DFT results

| Formula | Space group | Functional | Calculated bandgap [eV] | lab value |
|---|---|---|---|---|
| Ga2AlN3 | I-4m2 | PBE0@PBE | 4.4 | Ga2AlN3 (alloy, P63mc): band gap 4.09 eV (film, photoluminescence peak) |